When Rb2C2O4 in Pbam is calculated with r2SCAN+rVV10, the bulk elastic modulus is 37 GPa.
We ran r2SCAN meta-GGA on the (0001) facet of Ru3Pt in #187 and found that its ΔE_ads(H2O) at the r²SCAN level is -0.58 eV, its ΔE_ads(NH3) at the r²SCAN level is -1.07 eV and its E_ads(H2O) − E_ads(NH3) (r2SCAN) is 0.493 eV.
When Ca7CuV8O16 in #12 is calculated with r2SCAN+U, the magnetic moment is 0.01 μB per atom.
When Ta4NbSi3 in I4/mcm is calculated with r2SCAN meta-GGA, the magnetic moment is 0.00 μB per atom.
When the (100) surface of Ru2TiSi in Fm-3m is calculated with r2SCAN meta-GGA, the γ_surf is 3.09 J/m².
We ran HSE06 hybrid DFT on Mg15TaSi16O48 in #8 and found that its calculated energy gap is 2.61 eV.
We ran r2SCAN+rVV10 on K2AgP in Cmcm and found that its cell volume per atom is 27.4 Å3/atom. Measurements on K2AgP (Cmcm) find a volume of 28.14 Å³/atom (diffraction).
We ran r2SCAN meta-GGA on YScO2 in #166 and found that its surface energy of the most stable facet and termination is 0.91 J/m² and its WF of the most easily formed facet in its most stable termination is 2.33 eV.
When Co2TiSi in Fm-3m is calculated with r2SCAN meta-GGA, the density ρ is 6.91 g/cm³, the energy relative to competing phases is -99 meV per atom, the cohesive energy per atom is 5.37 eV atom⁻¹ and the density of states at the Fermi level is 0.20 per eV per atom.
When CdZnGe2P4 in I-4 is calculated with r2SCAN meta-GGA, the density ρ is 4.38 g/cm³, the energy relative to competing phases is 12 meV per atom and the cohesive energy per atom is 3.20 eV atom⁻¹.
When the (11-22) facet of YPt2B in #180 is calculated with r2SCAN meta-GGA, the work function φ is 4.11 eV.
When rhombohedral germanium(II) telluride is calculated with r2SCAN+D4, the cell volume per atom is 28.0 Å3/atom. When GeTe (Fm-3m) is measured, the volume is 27.27 Å³/atom (diffraction).
We ran band alignment (HSE06, as a correction to r2SCAN) on the (010) facet of SrNb2O4 in #57 and found that its barrier height for electron injection from GaN (HSE06) is 2.93 eV, its HSE06 hole injection barrier from GaN is -4.27 eV and its limiting energy barrier from GaN at the lowest-energy facet with the HSE06 hybrid functional is -4.27 eV.
We ran r2SCAN meta-GGA on Hf2Zr2Al3 in #191 and found that its enthalpy of formation is -0.49 eV atom⁻¹.
We ran DD-r2SCANH with spin-orbit coupling on La2MoO6 in #142 and found that its calculated energy gap is 4.84 eV. As measured, it has an optical gap of 3.65 eV (at an unstated temperature, by reflection spectroscopy, on a powder).
We ran r2SCANh on CaCo3O(PO4)3 in #11 and found that its cell volume per atom is 11.5 Å3/atom.